{"formula": "BaCu2O4", "sg": "I41/a, tetragonal", "xc": "r2SCANh", "atomic volume [Å^3/atom]": 13.2}
{"formula": "Zn2SnAs2I2", "sg": "P-4m2, tetragonal", "case": "temperature: 600, bands: hse06, carriers: electrons, doping: 19", "xc": "r2SCAN's bands fitted to HSE06's (with spin-orbit coupling)", "band gap used in the calculation (HSE06 with spin-orbit coupling) [eV]": 1.55}
{"formula": "Mo4TcSiB2", "sg": "I4/mcm, tetragonal", "xc": "r²SCAN", "shear modulus μ [GPa]": 135, "Young's modulus of elasticity [GPa]": 351}
{"formula": "ilmenite-type MgIrO3", "xc": "r²SCAN", "highest magnetic moment on any atom [μB]": 0.53, "volume magnetization μ_0M [T]": 0.22, "absolute DOS spin polarization at E_F [%]": 100, "magnetic energy difference ΔE = E_other − E_FM (lowest-energy other order) [meV per magnetic atom]": 7.8}
{"formula": "MgZr4N6", "sg": "C2/m, monoclinic", "xc": "r²SCAN", "volumetric mass density [g/cc]": 5.54, "signed distance to the hull of all other phases (positive above) [meV/atom]": 26, "atomization energy per atom [eV per atom]": 6.55}
{"formula": "Cu2SiS3", "sg": "Imm2, orthorhombic", "case": "temperature: 300", "xc": "r²SCAN", "largest principal value of the r2SCAN BTE lattice thermal conductivity tensor at 300 K [W m⁻¹ K⁻¹]": 7.19, "average lattice thermal conductivity κ_L at 300 K without isotope scattering (Boltzmann transport equation, r2SCAN) [W m⁻¹ K⁻¹]": 6.42, "relative weight of four-phonon processes in the scattering of heat-conducting phonons at 300 K (r2SCAN Boltzmann transport) [%]": 14.6, "κ-weighted median phonon MFP (r2SCAN, BTE, 300 K) [nm]": 143.0, "lattice contribution to the thermal conductivity along a at 300 K (Boltzmann transport, r2SCAN functional) [W m⁻¹ K⁻¹]": 5.83, "r2SCAN lattice thermal conductivity κ_L in the b direction at 300 K from the phonon Boltzmann equation [W m⁻¹ K⁻¹]": 7.19, "measured": "Cu2SiS3 (high-temperature allotrope, Cmc21): thermal conductivity = 2.3 W/(m K) (polycrystal, 298 K)"}
{"formula": "Hf3O3N2", "sg": "R-3m", "xc": "HSE", "magnetization M [Bohr magnetons per atom]": 0.00}
{"formula": "MnCoSi4", "sg": "C2/m, monoclinic", "xc": "r²SCAN", "formation energy per atom [eV per atom]": -0.30}
{"formula": "AlNbO4", "sg": "I41md", "xc": "r2SCANh", "magnetization M [Bohr magnetons per atom]": 0.00}
{"formula": "CsAlSi16", "sg": "Fd-3m, cubic", "xc": "r²SCAN", "magnetization M [Bohr magnetons per atom]": 0.00}
{"formula": "LuBiGa2Mo2O12", "sg": "Pc, monoclinic", "xc": "r2SCAN+U", "volumetric mass density [g/cc]": 7.24, "signed distance to the hull of all other phases (positive above) [meV/atom]": 45}
{"formula": "Na2NiBeGa4As3", "sg": "R3m, rhombohedral", "xc": "r²SCAN", "formation energy per atom [eV per atom]": -0.33}
{"formula": "MgTe", "sg": "Fm-3m", "xc": "HSE", "calculated E_g (direct) [eV]": 3.10, "measured": "MgTe (F-43m): band gap = 3.6 eV"}
{"formula": "LaSc3Te6", "sg": "C2/m, monoclinic", "case": "temperature: 900, bands: hse06, carriers: electrons, doping: 19", "xc": "strained cells' stresses (r2SCAN)", "input longitudinal modulus for the AMSET calculation [GPa]": 64}
{"formula": "MoON", "sg": "I41md, tetragonal", "xc": "a learned potential, harmonic, on a structure that the potential relaxed and DFT didn't", "frequency of the softest zone-centre optic mode with a machine-learning interatomic potential (negative when imaginary) [cm-1]": 148, "highest Γ-point phonon frequency without LO-TO splitting (machine-learning potential) [cm-1]": 725, "lowest cell-doubling zone-boundary phonon frequency (MLIP, imaginary modes shown as negative) [cm-1]": 68, "MLIP minimum phonon frequency ω_min (negative if imaginary, otherwise 0) [cm-1]": 0, "phonon ω_max (MLIP) [cm-1]": 770, "mean phonon frequency ⟨ω⟩ (MLIP) [cm-1]": 394}
{"formula": "Pt5Se4", "sg": "P21/c", "case": "(10-3) surface", "xc": "r²SCAN", "surface energy γ [J/m2]": 0.65}
{"formula": "LiCu2Mn6Te9", "sg": "P3m1, trigonal", "xc": "r²SCAN", "formation energy per atom [eV per atom]": -0.46}
{"formula": "LaAlO", "sg": "P4/nmm, tetragonal", "case": "(102)-oriented surface", "xc": "r²SCAN", "surface energy γ [J/m2]": 0.47}
{"formula": "TlGeTe2", "sg": "P-421m", "case": "(101) surface", "xc": "r2SCAN+rVV10", "surface energy γ [J/m2]": 0.16}
{"formula": "Ba4AgAs", "sg": "R-3m, rhombohedral", "xc": "r2SCAN+rVV10", "remark": "the magnetic order is undecided", "highest magnetic moment on any atom [μB]": 0.04, "volume magnetization μ_0M [T]": 0.03, "absolute DOS spin polarization at E_F [%]": 3}
{"formula": "ZnGa2SnP4", "sg": "I-4, tetragonal", "xc": "HSE06+D3", "magnetization M [Bohr magnetons per atom]": 0.00}
{"formula": "ordered MnGe0.25Si0.75", "sg": "Pm, monoclinic", "xc": "r²SCAN", "magnetization M [Bohr magnetons per atom]": 0.00}
{"formula": "Sc3GeS2", "sg": "Immm, orthorhombic", "xc": "r²SCAN", "shear modulus μ [GPa]": 66, "Young's modulus of elasticity [GPa]": 160}
{"formula": "ErSi (erbium monosilicide)", "sg": "Pnma, orthorhombic", "xc": "r2SCAN+rVV10", "volumetric mass density [g/cc]": 7.87, "signed distance to the hull of all other phases (positive above) [meV/atom]": -71, "electronic DOS g(E_F) [per eV per atom]": 0.42, "measured": "density = 7.874 g/cm³ (FeB type, X-ray)"}
{"formula": "K2Ba4Sn7Sb2O24", "sg": "P-1, triclinic", "case": "temperature: 300", "xc": "Boltzmann equation in PET-MAD, on a structure that the potential relaxed and DFT didn't", "relative weight of the Wigner coherence term in κ_lat at 300 K (BTE with an ML interatomic potential) [%]": 8.99, "proportion of heat-carrying phonon scattering due to 4-phonon interactions at 300 K (Peierls-Boltzmann equation, machine-learning force field) [%]": 3.5, "thermal-conductivity-weighted median phonon mean free path at 300 K from the BTE with a machine-learning interatomic potential [nm]": 31.3, "lattice thermal conductivity κ_a at 300 K (Boltzmann transport, ML potential) [W m⁻¹ K⁻¹]": 1.85, "lattice thermal conductivity along the b axis at 300 K from the Boltzmann transport equation with a machine-learning potential [W m⁻¹ K⁻¹]": 3.41, "lattice thermal conductivity along [001] at 300 K obtained by solving the BTE with MLIP force constants [W m⁻¹ K⁻¹]": 4.81}
{"formula": "monoclinic palladium diselenide", "xc": "r²SCAN", "lattice contribution to the thermal conductivity along a at 300 K (Boltzmann transport, r2SCAN functional) [W m⁻¹ K⁻¹]": 8.52, "r2SCAN lattice thermal conductivity κ_L in the b direction at 300 K from the phonon Boltzmann equation [W m⁻¹ K⁻¹]": 4.92, "κ_L along c at 300 K (r2SCAN-BTE) [W m⁻¹ K⁻¹]": 10.97, "κ-weighted median phonon MFP (r2SCAN, BTE, 300 K) [nm]": 47.8, "average lattice thermal conductivity κ_L at 300 K without isotope scattering (Boltzmann transport equation, r2SCAN) [W m⁻¹ K⁻¹]": 8.61, "relative weight of four-phonon processes in the scattering of heat-conducting phonons at 300 K (r2SCAN Boltzmann transport) [%]": 8.0, "measured": "PdSe2 (Pbca): thermal conductivity = 9.4 W/(m K) (nanostructure, 9.6 nm, in the basal plane, 295 K, suspended thermal bridge), thermal conductivity = 25.35 W/(m K) (nanostructure, 7.2 nm, in the basal plane, 295 K, micro-Raman thermometry)"}
{"formula": "Hf2Zr2C3Cl2", "sg": "P-3m1, trigonal", "xc": "r2SCAN+D4", "atomic volume [Å^3/atom]": 15.7}
{"formula": "MnFe2CrO6", "sg": "P1", "xc": "r2SCAN+U with independent particles and r2SCAN+U's gap, where absorption reaches 1 per μm", "remark": "by direct transitions alone, 0.24 eV above the indirect gap", "photon energy at which the absorption coefficient reaches 1 μm⁻¹ [eV]": 0.98}
{"formula": "Y6Ga10C", "sg": "Im-3m, cubic", "xc": "a learned potential, on a structure that the potential relaxed and DFT didn't", "mean atomic volume of the structure optimised with a machine-learned potential and not with DFT [Å^3/atom]": 21.22, "formation energy from a machine-learning potential on its own relaxed structure without DFT relaxation [eV per atom]": -0.414, "MLIP energy above competing phases (MLIP-relaxed structure, no DFT relaxation) [meV/atom]": 283}
{"formula": "CdGa2GeN4", "sg": "Pmn21, orthorhombic", "xc": "r2SCAN+rVV10", "bulk elastic modulus [GPa]": 184}
{"formula": "Nb5C4N", "sg": "C2/m, monoclinic", "xc": "GGA-PBEsol", "logarithmically averaged phonon energy ħω_log [meV]": 26.4, "London penetration depth λ_L in the clean limit [nm]": 43, "superconducting coherence length in the clean limit [nm]": 28, "relative spread of the superconducting gap Δ_k across the Fermi surface [%]": 25, "electron–phonon coupling constant times mean square phonon energy [meV²]": 1344}
{"formula": "Sb7Te13", "sg": "P-3m1", "xc": "rev-vdW-DF2", "volumetric mass density [g/cc]": 6.39, "signed distance to the hull of all other phases (positive above) [meV/atom]": 54, "electronic DOS g(E_F) [per eV per atom]": 0.38}